Simulation summary

Crystal & Symmetry & System & experiment & Method & Remark & Result \\
\hline
Ag2MoI4O14 & C2/c & on the r2SCAN structure & - & LC-ωPBE & - & calculated smallest direct band-gap energy E_g,dir 8.59 eV \\
zircon-type scandium phosphate & - & - & - & LAK & - & E_f -3.18 eV per atom \\
wurtzite zinc oxide & P6₃mc & - & highest zone-centre phonon 551.7 cm⁻¹ (single crystal, 10 K, inelastic neutron scattering) & rev-vdW-DF2 & without LO-TO splitting & highest phonon wavenumber at q = 0 (without LO–TO splitting) 522 cm^-1 \\
α-silver gallium oxide & R3̄m & - & band gap 2.4 eV (α) & r2SCAN+D4 & - & calculated VBM–CBM gap 1.12 eV \\
franklinite (zinc ferrite) & - & - & - & r2SCAN+U & the highest of several; with HSE06's ε∞ & longitudinal-optical (LO) phonon frequency at the Brillouin zone center 641 cm^-1 \\
cadmium germanium phosphide chalcopyrite & - & structure relaxed at the r²SCAN level & refractive index 3.15 (chalcopyrite, at 10600 nm), size of the birefringence 0.0135 (at 2100 nm, optically positive, prism) & r2SCAN with independent particles and HSE06's gap & at long wavelengths & n 3.17; birefringence magnitude 0.00775 \\
wakefieldite (yttrium orthovanadate) & - & - & highest zone-centre phonon 890 cm⁻¹ (spontaneous Raman) & PET-OMat, harmonic, on a structure that the potential relaxed and DFT didn't & without LO-TO splitting & highest phonon wavenumber at q = 0 (without LO–TO splitting) 866 cm^-1 \\
Pb & Fm-3m & - & bulk modulus 41 GPa & LAK & - & bulk modulus 32 GPa \\
helvine (Be₃Mn₄Si₃O₁₂S) & - & - & - & SCAN & - & spin moment of manganese 4.03 Bohr magnetons \\
AlB2-type NbB2 & P6/mmm & - & - & PET-OMat (a learned potential that was trained on PBE), at its own relaxed structure and not DFT's & - & volume per atom 9.3 Å3/atom \\
FeAl & Pm-3m & - & a = 2.895 Å (cubic, cP2) & revPBE+D3 & - & unit-cell parameter a 2.832 Å \\
Ca₂AlTaO₆ & P2₁/c & - & - & revPBE+D3 & of the electrons alone, at long wavelengths & n 2.07; birefringence magnitude 0.0166 \\
monoclinic CaSi₂O₅ & - & - & CaSi2O5 (P-1): formation enthalpy -2483 kJ/mol (by high-temperature oxide melt calorimetry) & RPBE & - & E_f -2.63 eV per atom \\
Pb₃(B₃O₇)(NO₃) & Pnma & - & - & rVV10 & - & E_f -1.72 eV per atom \\
alpha-strontium aluminate & - & - & formation enthalpy -2325 kJ/mol, or -3.442 eV/atom (298 K, Barin's thermochemical tables) & LAK & - & E_f -3.33 eV per atom \\
CeRhAs & Pnma & - & - & r2SCAN+D3 & - & E_f -1.25 eV per atom \\
rock-salt samarium monotelluride & Fm3̄m & 4f in valence & - & LDA+U & - & elastic stiffness c33 110 GPa; elastic stiffness c44 16.6 GPa; elastic stiffness c66 16.6 GPa \\
B2 TmCd & - & - & - & RPBE & - & bulk modulus 55 GPa \\
vacancy-ordered double perovskite rubidium hexabromotellurate & - & - & - & DFT-LDA & - & volume per atom 31.5 Å3/atom \\
thiospinel CuV₂S₄ & - & - & - & revTPSS & - & spin moment of copper 0.00 Bohr magnetons; spin moment of vanadium 1.22 Bohr magnetons \\
lead sesquioxide & P2₁/c & - & - & r2SCAN, corrected for spin-orbit coupling & - & calculated VBM–CBM gap 1.39 eV \\
fluorite-type strontium fluoride & - & - & volume 16.26 Å³/atom (diffraction) & rVV10 & - & volume per atom 16.5 Å3/atom \\
NiSO4·H2O & C2/c & - & - & r2SCAN0 & - & polycrystalline shear modulus G 35.6 GPa; polycrystalline elastic modulus E 91.1 GPa; isotropic transverse contraction ratio 0.281; elastic stiffness c11 169 GPa; elastic stiffness c12 73.4 GPa; elastic stiffness c13 40.8 GPa \\
chromite (FeCr₂O₄) & - & - & - & HSE06+D3 & D3 may have made this false & spin moment of iron 3.30 Bohr magnetons; spin moment of chromium 2.45 Bohr magnetons \\